First-principles data

r2SCAN meta-GGA gives MnCr2Se4 (manganese chromium selenide) (space group C2/m, monoclinic) a density-of-states mass of the electrons of 0.66 mₑ, an electron mass in the lightest direction of 0.38 mₑ, an electron mass in the heaviest direction of 0.95 mₑ, an electrons' distance to the next band at their edge of 0.78 eV, a density-of-states mass of the holes of 1.18 mₑ and a hole mass in the lightest direction of 0.53 mₑ. r2SCAN meta-GGA gives Mg2PtTe2I4 (space group P-3m1, trigonal) a density-of-states mass of the electrons of 2.69 mₑ, an electron mass in the lightest direction of 0.35 mₑ, an electrons' distance to the next band at their edge of 1.02 eV, a density-of-states mass of the holes in r2SCAN of 5.08 mₑ, a hole mass in the lightest direction of 0.77 mₑ and a hole mass in the heaviest direction of 26.44 mₑ. r2SCAN meta-GGA predicts that double perovskite Cs2AgAsCl6 has a density-of-states mass of the electrons of 0.87 mₑ, an electron mass in the lightest direction of 0.35 mₑ, an electron mass in the heaviest direction of 0.35 mₑ, an electrons' distance to the next band at their edge of 2.24 eV, a density-of-states mass of the holes of 1.323 mₑ and a hole mass in the lightest direction of 0.487 mₑ. r2SCAN+rVV10 gives orthorhombic GeS (space group Pnma, orthorhombic) a density-of-states mass of the electrons of 0.77 mₑ, an electron mass in the lightest direction of 0.15 mₑ, an electron mass in the heaviest direction of 0.95 mₑ, an electrons' distance to the next band at their edge of 1.24 eV, a density-of-states mass of the holes of 1.23 mₑ and a hole mass in the lightest direction of 0.63 mₑ. As measured, GeS (Pnma) has a hole mass of 2.44 m_e (orthorhombic layered, along c, 77 K, ARPES). r2SCAN+D4 gives AgHg2PBr2 (space group I-42d, tetragonal) a density-of-states mass of the electrons of 0.21 mₑ, an electrons' least distance to the next band, among the states near their edge of 2.28 eV, an electron mass in the lightest direction of 0.20 mₑ, an electron mass in the heaviest direction of 0.25 mₑ, an electrons' distance to the next band at their edge of 2.47 eV and a density-of-states mass of the holes of 1.13 mₑ. r2SCAN+rVV10 gives TlCl (thallium chloride) (space group Cmcm, orthorhombic) a density-of-states mass of the electrons of 0.56 mₑ, an electron mass in the lightest direction of 0.31 mₑ, an electron mass in the heaviest direction of 0.38 mₑ, an electrons' distance to the next band at their edge of 0.96 eV, a density-of-states mass of the holes of 0.89 mₑ and a hole mass in the lightest direction of 0.37 mₑ. In the lab, TlCl (Pm-3m) shows an electron mass of 0.56 m_e (polaron mass, low temperature, cyclotron resonance). In the lab, TlCl (phase not stated) shows a hole mass of 0.58 m_e (longitudinal, polaron mass, 100 ellipsoid, at 5 K or lower, cyclotron resonance). r2SCAN+rVV10 predicts that SnGeSe2 (space group Pmc21, orthorhombic) has a density-of-states mass of the electrons of 0.60 mₑ, an electron mass in the lightest direction of 0.26 mₑ, an electron mass in the heaviest direction of 0.63 mₑ, an electrons' distance to the next band at their edge of 0.54 eV, a density-of-states mass of the holes of 1.34 mₑ and a hole mass in the lightest direction of 0.45 mₑ. r2SCAN+rVV10 gives MnVTe2 (manganese vanadium telluride) (space group P-3m1, trigonal) a density-of-states mass of the electrons of 1.99 mₑ, an electron mass in the lightest direction of 0.92 mₑ, an electron mass in the heaviest direction of 2.30 mₑ, an electrons' distance to the next band at their edge of 0.26 eV, a density-of-states mass of the holes of 0.77 mₑ and a hole mass in the lightest direction of 0.52 mₑ. r2SCAN+rVV10 gives KCu2TaS4 (potassium copper tantalum sulfide) (space group Ama2, orthorhombic) a density-of-states mass of the electrons of 3.66 mₑ, an electron mass in the lightest direction of 1.02 mₑ, an electron mass in the heaviest direction of 32.51 mₑ, an electrons' distance to the next band at their edge of 0.34 eV, a density-of-states mass of the holes of 2.11 mₑ and a hole mass in the lightest direction of 0.67 mₑ. r2SCAN+rVV10 gives Cs2CdO2 (cesium cadmium oxide) (space group I4/mmm, tetragonal) a density-of-states mass of the electrons of 0.89 mₑ, an electron mass in the lightest direction of 0.38 mₑ, an electron mass in the heaviest direction of 1.53 mₑ, an electrons' distance to the next band at their edge of 1.89 eV, a density-of-states mass of the holes of 5.21 mₑ and a hole mass in the lightest direction of 1.89 mₑ. r2SCAN meta-GGA gives CaYAlO4 (calcium yttrium aluminum oxide) (space group I4mm, tetragonal) a density-of-states mass of the electrons of 0.60 mₑ, an electron mass in the lightest direction of 0.55 mₑ, an electron mass in the heaviest direction of 0.75 mₑ, an electrons' distance to the next band at their edge of 1.60 eV, a density-of-states mass of the holes of 3.21 mₑ and a hole mass in the lightest direction of 0.81 mₑ. r2SCAN+rVV10 predicts that NaLiBa2Bi2 intermetallic (space group P-6m2, hexagonal) has a density-of-states mass of the electrons of 0.95 mₑ, an electron mass in the lightest direction of 0.28 mₑ, an electron mass in the heaviest direction of 0.61 mₑ, an electrons' distance to the next band at their edge of 1.06 eV, a density-of-states mass of the holes of 0.26 mₑ and a hole mass in the lightest direction of 0.09 mₑ.